Computed values

At the HSE06 level, brannerite-type zinc metavanadate (C2/m, no. 12) (-1% strain applied along the [001] axis) shows a theoretical band gap of 3.58 eV. In the lab, unstrained ZnV2O6 (C2/m) shows a band gap of 2.09 eV (powder, diffuse reflectance).

At the r²SCAN-L level, FePt2Ni (P4/mmm) (+6.75% shear strain between [110] and [001]) shows a theoretical band gap of 0.00 eV.

At the mBEEF level, rhombohedral ZnBe2Mg2Te5 (R3m, no. 160) (at p = 0.5 GPa) shows a theoretical band gap of 0.00 eV.

At the AM05 level, tetragonal WTi (I41/amd, no. 141) shows a theoretical band gap of 0.00 eV.

According to PBE0, trigonal Al3ScB2N6 (P3m1, no. 156) (at p = 10 GPa) has a theoretical band gap of 4.07 eV.

According to r²SCAN+D3(BJ)-ATM, Ba2Si3O8 (P21) has a theoretical band gap of 5.24 eV.

According to optB86b-vdW, rhombohedral V2Mg3Se8 (R-3m, no. 166) has a theoretical band gap of 0.26 eV.

At the WC level, monoclinic Al5AgW2Nb (C2, no. 5) (biaxial ε_∥ = -1%, (100) plane) shows a theoretical band gap of 0.00 eV.

At the HSE03 level, hexagonal MoW2S6 (P-6m2, no. 187) shows a theoretical band gap of 1.28 eV.

At the rev-vdW-DF2 level, monoclinic tungstic oxide (P21/c, no. 14) (biaxial ε_∥ = +1%, (010) plane) shows a theoretical band gap of 1.31 eV. Experimentally, unstrained WO3 (P21/c) has a band gap of 2.7 eV.

At the HSE06 level, rhombohedral SnCdK2I6 (R3, no. 146) shows a theoretical band gap of 1.87 eV.

According to r2SCAN, trigonal Sn4GeSi7 (P3m1, no. 156) has a theoretical band gap of 0.00 eV.

According to r2SCAN, monoclinic ordered GeTe0.5S1.5 (C2, no. 5) (-1% strain applied along the [010] axis) has a theoretical band gap of 1.85 eV.

At the PBEsol level, AuCu2GaS4 (I-42m) (-1% biaxial strain in the (001) plane) shows a theoretical band gap of 0.00 eV.

At the PBEsol level, monoclinic ordered Ta0.25Nb0.75N (C2/m, no. 12) shows a theoretical band gap of 0.00 eV.

According to GW (G0W0 from HSE06), Rb3NbO8 (I-42m) has a theoretical band gap of 6.27 eV.

According to r²SCAN+D3(BJ), orthorhombic SnI3F (Pnma, no. 62) (at p = 4.5 GPa) has a theoretical band gap of 0.52 eV.

At the HISS level, triclinic C10H8N2S (P-1, no. 2) (at p = 1.5 GPa) shows a theoretical band gap of 4.27 eV.

At the HSE06 level, orthorhombic Ga2Ir2Fe2TiZr (I222, no. 23) shows a theoretical band gap of 0.58 eV.

At the WC level, PbSb2O6 (P-31m) shows a theoretical band gap of 1.94 eV. In experiments on it, the optical gap is 3.54 eV (taking the edge as indirect, at an unstated temperature, by diffuse reflectance, on a powder).

At the PBEsol+DMFT level, tetragonal NiCu5Cr2 (I4/mmm, no. 139) (constrained to the Cr2Co5Ni lattice) shows a theoretical band gap of 0.00 eV.

According to r2SCAN, orthorhombic sulfur(IV) oxide (Aea2, no. 41) has a theoretical band gap of 2.82 eV.

According to WC, orthorhombic Sc4SbTe3 (Pmm2, no. 25) has a theoretical band gap of 0.00 eV.

At the HSE06+D3(BJ) level, trigonal PoPBr (P3m1, no. 156) shows a theoretical band gap of 0.37 eV.

At the TM level, rhombohedral TiSHCl (R3m, no. 160) ((0001) in-plane biaxial strain of +1.6%, no out-of-plane cell relaxation) shows a theoretical band gap of 1.35 eV.

At the r2SCAN level, rhombohedral LaAgSe2 (R-3m, no. 166) shows a theoretical band gap of 2.22 eV.

According to GW (G0W0 from PBE), hexagonal ordered Si0.5Sn0.5 (P63mc, no. 186) has a theoretical band gap of 0.56 eV.

According to HSE03, orthorhombic perovskite strontium molybdenum trioxide (Imma, no. 74) (biaxial ε_∥ = +0.8%, (001) plane) has a theoretical band gap of 0.00 eV.

At the LAK level, hexagonal AuSrAs (P-6m2, no. 187) (biaxial ε_∥ = +0.8%, (0001) plane) shows a theoretical band gap of 0.00 eV.

According to PBEsol, tetragonal Cu5AgW2Ti2 (P4mm, no. 99) has a theoretical band gap of 0.00 eV.

According to r2SCAN, tetragonal InCs2F5 (P4/mmm, no. 123) (biaxial ε_∥ = +0.75%, (001) plane) has a theoretical band gap of 5.87 eV.

At the PBEsol level, tetragonal Cu2SrBaSe2F2 (P4mm, no. 99) shows a theoretical band gap of 1.39 eV.